As measured, NaNO2 (Imm2) has a highest zone-centre phonon of 1327 cm⁻¹ (powder, Raman). We ran vdW-DF2 on ferroelectric NaNO2 (remark: without LO-TO splitting) and found that its highest phonon wavenumber at q = 0 (without LO–TO splitting) is 1245 cm⁻¹. In the lab, K3SbS4 (Cmc21) shows a highest zone-centre phonon of 390 cm⁻¹ (powder, Raman). When orthorhombic K3SbS4 is calculated with PBEsol (remark: without LO-TO splitting), the highest phonon wavenumber at q = 0 (without LO–TO splitting) is 369 cm⁻¹. In experiments on CuInS2 (I-42d), the highest zone-centre phonon is 328 cm⁻¹ (infrared spectroscopy). We ran BLYP on roquesite (CuInS2) (remark: without LO-TO splitting) and found that its highest phonon wavenumber at q = 0 (without LO–TO splitting) is 279 cm⁻¹. When HgTe (zinc blende, F-43m) is measured, the highest zone-centre phonon is 116 cm⁻¹ (film, 1.5 K, resonant Raman scattering). When HgTe in F-43m is calculated with HSE06+D3 (remark: without LO-TO splitting), the highest phonon wavenumber at q = 0 (without LO–TO splitting) is 117 cm⁻¹. As measured, AgBr (Fm-3m) has a highest zone-centre phonon of 85 cm⁻¹ (25 K, far-infrared reflection). When bromargyrite (AgBr) is calculated with BLYP (remark: without LO-TO splitting), the highest phonon wavenumber at q = 0 (without LO–TO splitting) is 50 cm⁻¹. Measurements on Sr2TiO4 (I4/mmm) find a highest zone-centre phonon of 578 cm⁻¹ (powder, Raman). When Ruddlesden-Popper Sr2TiO4 in I4/mmm is calculated with PET-OMAD, harmonic, on a structure that the potential relaxed and DFT didn't (remark: without LO-TO splitting), the highest phonon wavenumber at q = 0 (without LO–TO splitting) is 543 cm⁻¹. As measured, NaCl (Fm-3m) has a highest zone-centre phonon of 164 cm⁻¹ (film, far-infrared transmission). We ran revTPSS on rock-salt NaCl (remark: without LO-TO splitting) and found that its highest phonon wavenumber at q = 0 (without LO–TO splitting) is 163 cm⁻¹. Experiment gives HoPO4 (I41/amd) a highest zone-centre phonon of 1055 cm⁻¹ (295 K, micro-Raman). When zircon-type HoPO4 is calculated with r2SCAN+rVV10 (remark: without LO-TO splitting), the highest phonon wavenumber at q = 0 (without LO–TO splitting) is 1068 cm⁻¹. In experiments on Na3PS4 (P-421c), the highest zone-centre phonon is 570 cm⁻¹ (powder, 100 K, Raman). When tetragonal Na3PS4 in P-421c is calculated with PBE+D3 (remark: without LO-TO splitting), the highest phonon wavenumber at q = 0 (without LO–TO splitting) is 549 cm⁻¹. When CdO (Fm-3m) is measured, the highest zone-centre phonon is 262 cm⁻¹ (rocksalt, infrared measurements). When monteponite (CdO) is calculated with PBE0 (remark: without LO-TO splitting), the highest phonon wavenumber at q = 0 (without LO–TO splitting) is 250 cm⁻¹. Experiment gives BN (F-43m) a highest zone-centre phonon of 1055 cm⁻¹ (zinc blende, UV Raman). When zinc-blende BN is calculated with revPBE+D3 (remark: without LO-TO splitting), the highest phonon wavenumber at q = 0 (without LO–TO splitting) is 1055 cm⁻¹. We ran PBE0 on orthorhombic YFeO3 in Pnma (remark: without LO-TO splitting) and found that its highest phonon wavenumber at q = 0 (without LO–TO splitting) is 668 cm⁻¹. Experiment gives AlN (F-43m) a highest zone-centre phonon of 646 cm⁻¹ (film, infrared spectroscopic ellipsometry). We ran BEEF-vdW on wurtzite AlN (remark: without LO-TO splitting) and found that its highest phonon wavenumber at q = 0 (without LO–TO splitting) is 713 cm⁻¹. We ran PBE+D3 on V2AlC MAX phase in P63/mmc (remark: without LO-TO splitting) and found that its highest phonon wavenumber at q = 0 (without LO–TO splitting) is 719 cm⁻¹. When CuInO2 (R-3m) is measured, the highest zone-centre phonon is 678 cm⁻¹ (3-layer polytype, powder, Raman). We ran PET-MAD, harmonic, on a structure that the potential relaxed and DFT didn't on delafossite CuInO2 in R-3m (remark: without LO-TO splitting) and found that its highest phonon wavenumber at q = 0 (without LO–TO splitting) is 659 cm⁻¹. As measured, Y3Al5O12 (Ia-3d) has a highest zone-centre phonon of 857 cm⁻¹ (garnet, powder, 300 K, Raman spectroscopy). When YAG (Y3Al5O12) in Ia-3d is calculated with BLYP (remark: without LO-TO splitting), the highest phonon wavenumber at q = 0 (without LO–TO splitting) is 820 cm⁻¹. When calcite-type FeBO3 is calculated with PET-OMat, harmonic, on a structure that the potential relaxed and DFT didn't (remark: without LO-TO splitting), the highest phonon wavenumber at q = 0 (without LO–TO splitting) is 1186 cm⁻¹. When HgCl (I4/mmm) is measured, the highest zone-centre phonon is 279 cm⁻¹ (Raman and infrared spectroscopy). When HgCl in I4/mmm is calculated with vdW-DF2 (remark: without LO-TO splitting), the highest phonon wavenumber at q = 0 (without LO–TO splitting) is 233 cm⁻¹. When WTe2 in Pmn21 is calculated with vdW-DF2 (remark: without LO-TO splitting), the highest phonon wavenumber at q = 0 (without LO–TO splitting) is 210 cm⁻¹. As measured, SnO2 (P42/mnm) has a highest zone-centre phonon of 781 cm⁻¹ (Raman). We ran r2SCAN+D4 on rutile SnO2 in P42/mnm (remark: without LO-TO splitting) and found that its highest phonon wavenumber at q = 0 (without LO–TO splitting) is 771 cm⁻¹. We ran optB88-vdW on tetragonal Na3SbS4 (remark: without LO-TO splitting) and found that its highest phonon wavenumber at q = 0 (without LO–TO splitting) is 368 cm⁻¹. Measurements on CoSb3 (Im-3) find a highest zone-centre phonon of 275 cm⁻¹ (skutterudite, highest infrared-active F_u mode, far-infrared spectroscopy). When CoSb3 in Im-3 is calculated with vdW-DF3-opt2 (remark: without LO-TO splitting), the highest phonon wavenumber at q = 0 (without LO–TO splitting) is 263 cm⁻¹. When orthorhombic Bi2S3 is calculated with SCAN (remark: without LO-TO splitting), the highest phonon wavenumber at q = 0 (without LO–TO splitting) is 299 cm⁻¹. Measurements on SrFe2As2 (I4/mmm) find a highest zone-centre phonon of 264 cm⁻¹ (tetragonal ThCr2Si2 type, 300 K, polarized Raman scattering). When SrFe2As2 in I4/mmm is calculated with BLYP (remark: without LO-TO splitting), the highest phonon wavenumber at q = 0 (without LO–TO splitting) is 248 cm⁻¹.